Simulation summary

Cu2CrS4 (copper chromium sulfide) (space group P-42m), two-dimensional structure, 3-layer stack
functional: DFT-HSE06
computed band gap: 1.18 eV

ordered In0.875Ga0.125Se0.625S0.375 (space group P3m1), Al-for-In substitution (AlIn) (site 1 of 7), with 14.3% aluminum
functional: rVV10
computed widest gap near the Fermi level: 0.228 eV
computed gap between filled and empty levels: 0.228 eV

Sr2CN2ClBr (space group Cm)
functional: DFT-HSE06
computed widest gap near the Fermi level: 5.330 eV
computed gap between filled and empty levels: 5.330 eV

melilite-type Sr2MnGe2OS6, Sb-for-Ge substitution (SbGe), 1 out of 8
functional: DD-r2SCANH
remark: not the ground state
computed gap between filled and empty levels: 1.999 eV
net spin moment of the cell: 19 μB
largest spin moment on one atom: 4.461 μB

Ti5GeSb2 (space group I4/mcm), (101) surface, 9.2 Å film
functional: PET-OMat-S (machine-learned potential)
surface energy: 1.33 J/m²

AgAuCuSn intermetallic (space group P3m1)
functional: DFT-PBEsol
remark: without LO-TO splitting
highest zone-center phonon: 241 cm⁻¹

CoPt2Pd2 intermetallic (space group I4/mmm), (110) surface plane, 5.7-Å-thick slab
functional: DFT-PBEsol
density of states within about 0.2 eV of the Fermi level: 1.469 states/eV per atom
spin polarisation near the Fermi level: -26.63 %
largest spin moment on one atom: 2.071 μB

ZrSnS4 (zirconium tin sulfide) (space group Imma), (110) surface plane, 7.7-Å-thick slab
functional: HSE03
computed smallest direct gap: 1.575 eV

ordered Ta2W2.5Mo0.5 (space group P4/mmm), Hf-for-Ta substitution (HfTa) (site 1 of 2), 1 out of 16
functional: vdW-DF-cx
remark: doubtful: it includes the strain energy of another functional's geometry
substitution energy: 0.64 eV

TiNb3CN3 (space group R3m), (11-20) surface, 6.2 Å film
functional: r2SCAN+SOC
remark: doubtful: it includes the strain energy of another functional's geometry
surface energy: 2.66 J/m²

RbNa2Au3Bi2 (space group R-3m)
functional: SOGGA11
bulk modulus: 22 GPa

TaCu intermetallic, (101)-oriented film, ~10 Å thick ({221} of the parent cubic lattice), outermost Cu replaced by Ag
functional: DFT-HSE06
work function: 4.49 eV

Sr3AuSn3 intermetallic (space group P-1), neutral Sn vacancy (VSn) (next to 1 Au and 1 Sn), supercell size: 28 atoms
functional: DFT-PBEsol
density of states within about 0.4 eV of the Fermi level: 0.380 states/eV per atom

strontium hydride fluoride (SrHF) (space group P4/nmm), (101) surface plane, 13.3-Å-thick slab
functional: MS0
electron affinity: 1.24 eV

ordered Sn0.2Ge0.8 (space group I4_1/a)
functional: DFT-PBEsol
density of states within about 0.4 eV of the Fermi level: 0.050 states/eV per atom

stannite-type Cu2HgSnSe4, Pd-for-Cu substitution (PdCu), 1 out of 8
functional: DFT-r2SCAN
substitution energy: 0.72 eV

rhombohedral beta-CuCNS, Sb-for-C substitution (SbC), 1 out of 8
functional: AK13
net spin moment of the cell: 1 μB
largest spin moment on one atom: 0.579 μB

chalcopyrite copper gallium diselenide, Ta-for-Ga substitution (TaGa), 1 out of 10
functional: DD-r2SCANH
remark: doubtful
computed widest gap near the Fermi level: 0.732 eV
experiment: undoped CuGaSe2 (I-42d): band gap = 1.7 eV (experimental value quoted from Samanta)

WMo3ReS10 (space group Cm), sheet, 2 layers
functional: HISS
work function: 4.46 eV

copper(I) tetracyanoborate (CuBC4N4) (space group P-43m), Ni-for-Cu substitution (NiCu), 1 out of 4
functional: TASK
net spin moment of the cell: 1.005 μB
largest spin moment on one atom: 1.040 μB

Cu5Si2S7 (space group C2), neutral interstitial S (S_i), supercell size: 28 atoms
functional: DFT (LDA)
density of states within about 0.4 eV of the Fermi level: 0.368 states/eV per atom

wolframite indium niobate, Li-for-In substitution (LiIn), 1 out of 8
functional: DFT (LDA)
net spin moment of the cell: 1.999 μB
largest spin moment on one atom: 0.477 μB

Na2ThF6 (sodium thorium fluoride) (space group P-31m), neutral Na vacancy (VNa), supercell size: 27 atoms, reference: pure elements
functional: mBEEF
remark: doubtful: it includes the strain energy of another functional's geometry
formation energy: 7.60 eV

ordered MgSe0.75S0.25 (space group R3m)
functional: HSEsol
energy of mixing from MgSe and MgS in the I-43m structure: 1.654 meV/atom